DFT results

Compound	Space group	Case	observed	Method	Volume [A^3/atom]
SnSSe	P3m1	+1.2% biaxial strain parallel to (0001)	-	rev-vdW-DF2	25
Al4AsPSb2	Fmm2	-	-	PET-OMat-S (machine-learned potential)	26
rock-salt ScN	Fm-3m	-	volume = 11.39 Å³/atom (diffraction)	PBE	11
ZrWCu6	Pmm2	-	-	PBE	14
MgZnO2	P3m1	-1.5% biaxial strain in the (0001) plane	-	PBEsol	12
GaN5O14	I-4	+1.5% biaxial strain parallel to (001)	unstrained GaN5O14 (C2): volume = 12.78 Å³/atom (173 K, diffraction)	rev-vdW-DF2	13
Cu2FeSSe2	P3m1	under uniaxial strain of +1% in the [11-20] direction	-	PBEsol	18
A15 Mo3Os	Pm-3n	+2.4% biaxial strain in the (001) plane	unstrained Mo3Os (Pm-3n): volume = 15.33 Å³/atom (diffraction)	PET-OMat-S (machine-learned potential)	16
cubic ZnS	-	+1.6% biaxial strain parallel to (001)	unstrained ZnS (F-43m): volume = 19.84 Å³/atom (diffraction)	PET-OMAD-S (machine-learned potential)	19
Hg2ZnTe3	Imm2	-	-	Stillinger-Weber (force field)	32
PdNiAg2	Pmmm	+0.8% biaxial strain parallel to (010)	-	PBEsol	15
NaLiAl2Se4	C2221	-	-	PBEsol	25
Ti3NbSi2Ge2	Pmmm	-	-	r2SCAN	16
ilmenite-type MgSnO3	-	-	-	PBEsol	11
Al4PN3	P-43m	-	-	optB86b-vdW	13
Co6HfZr2Si6	C2/m	under uniaxial strain of +1.5% in the [100] direction	-	PET-OMat-S (machine-learned potential)	14
NaLiTa2O6	Cmmm	-	-	MACE-MPA-0 (machine-learned potential)	12
Ba3Al2Sn2	Immm	+0.8% biaxial strain parallel to (001)	unstrained Ba3Al2Sn2 (Immm): volume = 35.41 Å³/atom (diffraction)	PET-OMat-S (machine-learned potential)	37
TiNb	I4_1/amd	-	-	PBEsol	17
B3P2As	I-4m2	under uniaxial strain of -1% in the [100] direction	-	MACE-MPA-0+D3(BJ) (machine-learned potential)	12
ordered Ge0.25Si0.75	P-4m2	-	-	r2SCAN	21
WTiSe4	P-6m2	-	-	GFN1-xTB (tight binding)	19
Cu3Au-type ScPt3	-	-	volume = 15.50 Å³/atom (diffraction)	optB88-vdW	16
AgCuPtSn	F-43m	-	-	MACE-MPA-0 (machine-learned potential)	17